Simulation summary

Formula	Space group	System	Functional	Remark	Result	experiment
sodium indate	#166	-	PBE	-	density 5.448 g/cc; mean nearest-neighbor separation 2.295 angstrom; lattice constant a 3.285 angstrom; unit cell dimension c 16.61 angstrom; ⟨d<sub>NN</sub>⟩ (In site, 6-fold coordination) 2.237 angstrom	a = 3.235, c = 16.35 Å (CsCl2I type)
MgZn<sub>2</sub>O<sub>3</sub>	#119	-1.2% biaxial strain in the (001) plane	SevenNet-l3i5 (machine-learned potential)	-	lowest Γ-point phonon frequency excluding acoustic modes (imaginary reported as negative) 114.6 cm⁻¹	-
zinc-blende AlP	F-43m	-	LAK	-	G<sub>VRH</sub> 56.60 GPa; Young's modulus (Voigt–Reuss–Hill average) 140.5 GPa; elastic tensor component C<sub>11</sub> 142.8 GPa; elastic tensor component C<sub>12</sub> 64.32 GPa; elastic tensor component C<sub>44</sub> 72.38 GPa	-
PZT 50/50	#38	-	PBE	-	static k value 131.8	PbZr0.5Ti0.5O3 (alloy): static permittivity = 1800
CoCu	#194	+1.5% biaxial strain in the (0001) plane, other dimensions held	AM05	-	density of states within about 0.2 eV of the Fermi energy 1.041 states/eV per atom; average Fermi velocity 3.048 10⁵ m/s; spin polarization P close to the Fermi level -66.94 %; max. atomic spin moment m<sub>s</sub> 1.546 μ_B	-
HfMoN2	Pnnm	-1% uniaxial strain along [010]	PET-OMAD-S (machine-learned potential)	-	strain energy per atom 1.805 meV/atom; tension-positive uniaxial stress -5.325 GPa	-
In<sub>6</sub>GaAs<sub>7</sub>	#160	+0.5% biaxial strain in the (0001) plane	PBE	-	lattice constant a 4.357 angstrom; unit cell dimension c 74.12 angstrom; density 5.245 g/cc; mean nearest-neighbor separation 2.644 angstrom; shortest bond length from As to its first coordination sphere 2.496 angstrom; longest As bond length in the first coordination shell 2.686 angstrom	-
TiVO<sub>4</sub>	#119	+3.6% biaxial strain in the (001) plane	PW91	-	density of states within about 0.2 eV of the Fermi energy 0.579 states/eV per atom; spin polarization P close to the Fermi level 97.40 %; max. atomic spin moment m<sub>s</sub> 0.992 μ_B	-
double perovskite Ba<sub>2</sub>CaOsO<sub>6</sub>	-	at 12 GPa	PBE	-	density of states within about 0.2 eV of the Fermi energy 0.478 states/eV per atom; spin polarization P close to the Fermi level 72.40 %; max. atomic spin moment m<sub>s</sub> 1.178 μ_B	-
AgAu3S2	C2/m	-	r2SCAN	-	reciprocal of the direction-averaged inverse hole effective mass 1.628 m_0	-
Pb<sub>3</sub>C<sub>2</sub>Ge	#156	at 3 GPa	LDA	-	lattice constant a 3.612 angstrom; unit cell dimension c 21.84 angstrom; density 9.666 g/cc; mean nearest-neighbor separation 2.379 angstrom; shortest bond length from Ge to its first coordination sphere 2.716 angstrom; longest Ge bond length in the first coordination shell 3.041 angstrom	-
Ta<sub>3</sub>Mo<sub>3</sub>N<sub>4</sub>	#99	+1% uniaxial strain along [110]	PBE	without LO-TO splitting	highest Γ-point phonon frequency 595 cm⁻¹	-
MoGeSi	#63	+1.12% shear strain between [100] and [010]	PBE	-	density of states within about 0.2 eV of the Fermi energy 0.136 states/eV per atom; strain energy per atom 0.929 meV/atom; τ 1.829 GPa	-
CdZnNbVO<sub>7</sub>	#1	-1% biaxial strain in the (001) plane	PBE	-	reciprocal of the direction-averaged inverse hole effective mass 2.499 m_0; strain energy per atom 1.330 meV/atom; mean in-plane stress σ<sub>∥</sub> (positive = tensile) -1.456 GPa	-
M'-YTaO4	P2/c	-	GW (G0W0 from PBE)	-	computed E<sub>g</sub> (direct) 6.192 eV	YTaO4 (C2/c): band gap = 5.0 eV (transmittance)
Al2NP	R3m	-1.2% biaxial strain in the (0001) plane	vdW-DF-cx	-	computed energy band gap 0.00 eV	-
Bi2TiAlO6	P4/mmm	-	MACE-MPA-0 (machine-learned potential)	without LO-TO splitting	highest Γ-point phonon frequency 615 cm⁻¹	-
Ga<sub>4</sub>P<sub>3</sub>As	#8	+3% uniaxial strain along [010], other dimensions held	PBEsol	-	reciprocal of the direction-averaged inverse hole effective mass 0.163 m_0	-
WMoSe2Te2	-	sheet	PBEsol	doubtful	E<sub>vac</sub> − E<sub>CBM</sub> 4.50 eV	-
TaMo	#166	+3% biaxial strain in the (0001) plane	PET-OMAD-S (machine-learned potential)	-	atomic volume 16.8 Å^3/atom	-
ZrNb<sub>2</sub>N<sub>3</sub>	#71	+2% biaxial strain in the (001) plane	r2SCAN	-	computed energy band gap 0.00 eV	-
ZrSn<sub>3</sub>C<sub>4</sub>	#215	+1% uniaxial strain along [001]	PBEsol	-	computed E<sub>g</sub> (direct) 2.028 eV	-
zinc germanium arsenide	#115	-	PBE+D3(BJ)	-	ΔE relative to I-42d 27.85 meV/atom	-
lanthanum yttrium oxide	#164	+3.38% shear strain between [11-20] and [1-100]	PBE	-	computed E<sub>g</sub> (direct) 3.646 eV	-